DFT results

With PBEsol, we obtain for the (111) surface of V2TcSi in F-43m a surface energy σ of 2.7 J m⁻².
With r2SCAN, we obtain for Cs<sub>3</sub>BS<sub>3</sub> in R-3c, rhombohedral a calculated density of 3.20 g/cm3, a signed distance to the hull of all other phases (positive above) of 39 meV/atom and an E<sub>coh</sub> of 3.65 eV/atom.
With r2SCAN, we obtain for a Li<sub>14</sub>Zn<sub>12</sub>N<sub>13</sub>(012) slab in P1, triclinic a surface energy σ of 1.2 J m⁻².
With r2SCAN, we obtain for Ba6CuSb2 in P-62m a volume per atom of 42 Å3/atom.
With HSE06, we obtain for GaAs in P4<sub>2</sub>/mnm, tetragonal a calculated E<sub>g</sub>^dir of 1.39 eV and a calculated band gap with SOC of 1.23 eV. In experiments on GaAs (F-43m), the band gap is 1.35 eV (direct) and the band gap is 1.42 eV (300 K, bulk).
Calculations on Ru3Ga in Pmma with LDA yield a calculated density of 11.81 g/cm3, a signed distance to the hull of all other phases (positive above) of 94 meV/atom and a density of states at the Fermi level of 0.78 per eV per atom.
Calculations on MgBe<sub>3</sub>Te<sub>2</sub>Se<sub>2</sub> in Pmn2<sub>1</sub>, orthorhombic with a search for surface states (r2SCAN+rVV10) (remark: may differ on a face or cut of like energy) yield a calculated combined extension of occupied and unoccupied surface states into the gap of 0.11 eV, a calculated intrusion of filled surface bands into the bulk gap of 0.00 eV and a calculated band gap narrowing due to unoccupied surface states of 0.11 eV.
Calculations on a WGaB(061) slab in Cmcm, orthorhombic with r2SCAN yield a WF of 4.5 eV.
Calculations on BaLaY<sub>4</sub>O<sub>8</sub> in P2<sub>1</sub>/m, monoclinic with r2SCAN yield a shear modulus of 66 GPa and an E of 169 GPa.
Calculations on Sr3SnSe4 in I-43m with r2SCAN yield a ΔE<sub>f</sub> of -1.9 eV/atom.
Calculations on PbHg<sub>10</sub>Ge<sub>4</sub>Te<sub>20</sub> in I-4, tetragonal with r2SCAN+rVV10 yield a calculated electronic band gap of 0.3 eV.
With HSE06, we obtain for marshite (CuI) a calculated electronic band gap of 2.7 eV. Experiment gives CuI (F-43m) a band gap of 2.95 eV.
With r2SCAN, we obtain for NbVO<sub>5</sub> in Pnma, orthorhombic a r2SCAN high-frequency relative permittivity of 4.84.
With HSE06, we obtain for Na12Nb4O15(O2) in P1 a calculated electronic band gap of 5.0 eV.
Calculations on Hf<sub>3</sub>WC<sub>4</sub> in Cmmm, orthorhombic with r2SCAN yield a magnetization M of 0.0 Bohr magnetons per atom.
With HSE06, we obtain for Ba<sub>3</sub>Si<sub>2</sub>O<sub>7</sub> in C2/c, monoclinic a calculated electronic band gap of 5.9 eV.
Calculations on the (001) surface of CaHf3N4 in Pmmm with r2SCAN+rVV10 yield a surface energy σ of 1.6 J m⁻².
With r2SCAN+U, we obtain for MgCoO2 in P4/m a maximum local moment m<sub>max</sub> of 2.60 μB, a μ_0M_s of 0.00 T and a min(E<sub>non</sub>-FM) − E<sub>FM</sub> of -57 meV per magnetic atom.
Calculations on CoNi<sub>8</sub>Ga<sub>3</sub> in C2/m, monoclinic with r2SCAN yield a ΔE<sub>f</sub> of -0.2 eV/atom.
Calculations on LiCu<sub>2</sub>Cd<sub>4</sub>Ga<sub>3</sub>Se<sub>10</sub> in C2, monoclinic with r2SCAN yield a ΔE<sub>f</sub> of -0.7 eV/atom.
Calculations on Pt<sub>2</sub>Cu in P-3m1, trigonal with r2SCAN+D4 yield a magnetization M of 0.0 Bohr magnetons per atom.
With r2SCAN, we obtain for Zr3Al6Ge in Cmmm a bulk modulus B of 101 GPa.
With r2SCAN, we obtain for TaCoNi<sub>2</sub> in Pmmn, orthorhombic a bulk modulus B of 231 GPa.
Calculations on the (100) surface of Sc5Pd4Pt5ZnSn4 in Imm2 with r2SCAN yield a WF of 4.0 eV.
Calculations on Mg<sub>2</sub>GaPN<sub>4</sub> in Pmn2<sub>1</sub>, orthorhombic with r2SCAN yield a volume per atom of 11 Å3/atom.
With HSE06, of the electrons alone, at long wavelengths, we obtain for Ho<sub>2</sub>MgGeO<sub>6</sub> in Pca2<sub>1</sub>, orthorhombic a Δn of 0.040 and a refraction index of 1.868.
With r2SCAN+U, we obtain for Pr<sub>2</sub>NiO<sub>4</sub> in Cmce, orthorhombic (remark: 4f moments left out) a magnetization M of 0.0 Bohr magnetons per atom.
With HSE06, we obtain for LaYO<sub>2</sub>F<sub>2</sub> in R3m, rhombohedral a calculated electronic band gap of 6.2 eV.
With PBEsol, we obtain for a TaSn<sub>2</sub>(010) slab in Fddd, orthorhombic a WF of 4.2 eV.
Calculations on Sr<sub>4</sub>Sn<sub>12</sub>GeO<sub>15</sub> in P3, trigonal with HSE06 yield a calculated density of 5.42 g/cm3 and a signed distance to the hull of all other phases (positive above) of 217 meV/atom.
Calculations on Ni<sub>2</sub>InO<sub>4</sub> in Fd-3m, cubic with r2SCAN yield a magnetization M of 0.4 Bohr magnetons per atom.
Calculations on ZnBe2N2 in R-3m with r2SCANh yield a magnetization M of 0.0 Bohr magnetons per atom.